{"compound": "Si", "space_group": "Pm-3m", "expt.": "Si (Fd-3m): volume 20.02 Å³/atom (diffraction)", "method": "r²SCAN+rVV10", "volume [A^3/atom]": 16.1}
{"compound": "Sr2CaSn3O9", "space_group": "Pm", "method": "HSE", "theoretical energy band gap [eV]": 3.72}
{"compound": "scandium antimonide", "space_group": "#123", "method": "PET-OMat-S (machine-learned potential)", "remark": "without LO-TO splitting", "highest-frequency Γ mode without LO–TO splitting [cm-1]": 169}
{"compound": "TiPb₂SiO₆", "space_group": "#123", "method": "MACE-MPA-0 (machine-learned potential)", "bulk modulus B0 [GPa]": 179}